Benchmark for NbS2 (P63/mmc)

Lattice constant c
- experiment: 11.89 Å (2H)
- experiment: 11.95 Å (X-ray diffraction)
- calculated, PBE+D3(BJ): 11.51 Å

Band gap
- experiment: 0 eV (2H, a metal, no gap)
- calculated, r2SCAN+rVV10: 0.00 eV
- calculated, GGA-PBEsol: 0.00 eV
- calculated, LDA: 0.00 eV
- calculated, GGA-PBE: 0.00 eV
- calculated, LDA+SOC: 0.00 eV
- calculated, WC: 0.00 eV
- calculated, LDA (VWN): 0.00 eV
- calculated, PBE+D3(BJ): 0.00 eV
- calculated, GFN1-xTB (tight binding): 0.00 eV

Lattice constant a
- experiment: 3.32 Å (powder X-ray diffraction)
- experiment: 3.31 Å (2H)
- experiment: 3.33 Å (X-ray diffraction)
- experiment: 3.324 Å (hexagonal P63/mmc)
- calculated, PBE+D3(BJ): 3.3 Å

Density
- experiment: 4.41 g/cm³ (hexagonal)
- calculated, GGA-PBE: 3.96 g/cm³
- calculated, PBE+D3(BJ): 4.801 g/cm³